First-principles data

Within HSE06 hybrid DFT, LaYCu2O4 (P-3m1) is found to have a calculated smallest direct gap of 3.992 eV. Within GW (G0W0@r2SCAN), GaAl2As3 (C2221) (on the lattice of GaAl2P3) is found to have a calculated smallest direct gap of 1.880 eV. ordered Mg0.5Zn0.5O (P3m1) (+1% isotropic strain within the (0001) plane) was studied in r2SCAN0, where its calculated smallest direct gap equals 4.354 eV. When Mg0.5Zn0.5O (alloy, P63mc) is measured, the band gap is 4.5 eV (film). Li2BaSrSb2 (P-3m1) was studied in HSE06 hybrid DFT, where its calculated smallest direct gap equals 1.548 eV.